We ran GFN1-xTB (tight binding) on W2Mo2Se7Te (Pm, no. 6) (remark: doubtful: it relaxed to a cell whose proportions differ from the given one's by over 8%) and found that its B_0 is 55 GPa.
When Co4TiZrSi4 (C2/m, no. 12) is calculated with DFT (PBE), the V/N is 13.3 A^3/atom.
When ZrO2 (P42/nmc) is measured, the band gap is 5.78 eV (tetragonal, direct). We ran GW (G0W0@LDA) on ZrO2 (P42/nmc, no. 137) and found that its theoretical E_g is 5.75 eV.
We ran DFT (PBEsol) on AuTe2I (Pmma, no. 51) (+1.5% uniaxial strain along [001]) and found that its theoretical E_g is 0.00 eV.
We ran DFT (PBEsol) on WMoN2 (Cm, no. 8) and found that its near-Fermi-level density of states (DOS, window half-width ≈ 0.4 eV) is 0.388 states/eV per atom.
Experimentally, K3Sb (hexagonal, P63/mmc) at ambient pressure has a density of 2.35 g/cm³ (calculated density). Experimentally, K3Sb (α, P63/mmc) at ambient pressure has a = 6.03, c = 10.69 Å. We ran DFT (r2SCAN) on hexagonal K3Sb (at 4.5 GPa) and found that its unit-cell edge length a is 5.683 Å, its lattice parameter c is 9.920 Å, its D_calc is 2.861 g/cm^3, its average nearest-neighbor distance is 3.261 Å, its shortest bond length from Sb to its first coordination sphere is 3.281 Å and its longest Sb–X distance (X = first-shell neighbor) is 3.659 Å.
We ran PET-OMAD-S (machine-learned potential) on Hf3CN2 (C2/m, no. 12) and found that its relative energy vs. the C2/m ordering with 44% heteroatomic pairs is -3.096 meV per atom.
We ran PET-OMat-S (machine-learned potential) on Y2SSe2 (P-6m2, no. 187) and found that its lowest ω_opt(Γ) (< 0 if imaginary) is 34.87 1/cm.
We ran DFT (PBE) on a nanosheet of ScBCO (remark: doubtful) and found that its conduction band minimum below the vacuum level is 4.36 eV.
When CdHgZn2S4 (P3m1, no. 156) (+1% biaxial strain in the (10-10) plane) is calculated with SevenNet-l3i5+D3(BJ) (machine-learned potential), the lowest ω_opt(Γ) (< 0 if imaginary) is 29.54 1/cm.
We ran DFT (LDA) on Sn4Ge3Si5 (Cm, no. 8) and found that its near-Fermi-level density of states (DOS, window half-width ≈ 0.4 eV) is 0.062 states/eV per atom.
We ran DFT (PBE) on MnBC (P-6m2) and found that its near-Fermi-level density of states (DOS, window half-width ≈ 0.2 eV) is 0.316 states/eV per atom, its mean Fermi velocity ⟨v_F⟩ is 4.722 10⁵ m/s, its spin polarization near E_F is -40.79 % and its maximum atom-resolved spin moment is 3.297 Bohr magnetons.
When Hf2FePt3 (R-3m, no. 166) is calculated with DFT (PBE), the net spin moment is 0.34 μ_B/atom.
When WAs2 (C2/m) is calculated with DFT (PBEsol), the V/N is 16.7 A^3/atom.
We ran DFT (PBE) on TaTi3Si4 (Pmmm, no. 47) and found that its V/N is 14.9 A^3/atom.
We ran PET-OMAD-S (machine-learned potential) on GaInSb2 (P3m1) and found that its Voigt–Reuss–Hill shear modulus is 21.37 GPa, its Hill Young's modulus E_H is 55.13 GPa, its elastic constant C11 is 72.08 GPa, its elastic constant C12 is 31.78 GPa, its elastic constant C13 is 24.50 GPa and its elastic constant C33 is 88.03 GPa.
We ran DFT (PBE) on a nanosheet of InGaSe2 and found that its unit-cell edge length a is 3.939 Å, its average nearest-neighbor distance is 2.592 Å, its vertical height h between the lowest and highest atoms is 5.125 Å, its shortest bond length from In to its first coordination sphere is 2.643 Å and its longest In–X distance (X = first-shell neighbor) is 2.644 Å.
We ran SCAN on Ni3Pd (P-6m2, no. 187) and found that its near-Fermi-level density of states (DOS, window half-width ≈ 0.2 eV) is 1.488 states/eV per atom, its mean Fermi velocity ⟨v_F⟩ is 2.412 10⁵ m/s, its spin polarization near E_F is -78.66 % and its maximum atom-resolved spin moment is 0.873 Bohr magnetons.
We ran PBE+D3(BJ) on HfTiBr8 (P2, no. 3) (on the lattice of HfTiCl8) and found that its theoretical E_g is 1.49 eV.
Measurements on Nd2NiO4 (I4/mmm) at ambient pressure find a volume of 12.96 Å³/atom (diffraction). We ran SevenNet-l3i5 (machine-learned potential) on Nd2NiO4 (I4/mmm, no. 139) (at 9 GPa) (remark: not the ground state) and found that its V/N is 12.5 A^3/atom.
When In6Ga2Se5S3 (P3m1, no. 156) (-3% uniaxial strain along [1-100]) is calculated with PBE+D3(BJ), the electron effective mass is 0.11 m_0.
When Fe3Co4Ni2Ge3 (P-3m1) is calculated with DFT (LDA) (remark: doubtful: it includes the strain energy of another functional's geometry), the ΔH_f is -0.12 eV/atom.
We ran PET-OMat-S (machine-learned potential) on Fe4SbAs (P4mm, no. 99) (-3.6% biaxial strain in the (110) plane) and found that its V/N is 14.3 A^3/atom.
We ran mBJ on NaCrSe2 (C2/m) (at 2 GPa) (remark: not the ground state; doubtful) and found that its electron effective mass is 0.99 m_0.
We ran PET-OMAD-S (machine-learned potential) on MgCdSSe (P3m1, no. 156) (+1.2% uniaxial strain along [11-20]) and found that its V/N is 25.4 A^3/atom.
We ran DFT (PBEsol) on Ge3Sn (P-3m1, no. 164) (+1.6% biaxial strain in the (0001) plane) and found that its strain component in the direction normal to (0001) is -0.665 %.
We ran DFT (PBEsol) on Pd5SiSn (R3m) and found that its near-Fermi-level density of states (DOS, window half-width ≈ 0.2 eV) is 0.506 states/eV per atom.
When Zn3SeTe2 (I-4m2, no. 119) is calculated with DFT (PBEsol) (remark: without LO-TO splitting), the highest Γ-point phonon frequency is 206 1/cm.
In the lab, PbS (Fm-3m) shows a band gap of 0.42 eV (NaCl type). We ran PBEsol0 on B1 PbS and found that its theoretical E_g is 1.45 eV.
We ran PET-OMAD-S (machine-learned potential) on MgZn4S5 (R3m) (+3% biaxial strain in the (0001) plane) and found that its V/N is 20.7 A^3/atom.
As measured, CdO (Fm-3m) has an optical gap of 2.5 eV. We ran hybrid DFT (HSE06) on wurtzite CdO and found that its theoretical E_g is 0.72 eV.
Measurements on Si0.75Ge0.25 (diamond-type random alloy, Fd-3m) find a highest zone-centre phonon of 502 cm⁻¹ (film, 300 K, Raman scattering). When GeSi3 (P-4m2) (+1.2% biaxial strain in the (100) plane) is calculated with DFT (PBEsol) (remark: without LO-TO splitting), the highest Γ-point phonon frequency is 481 1/cm.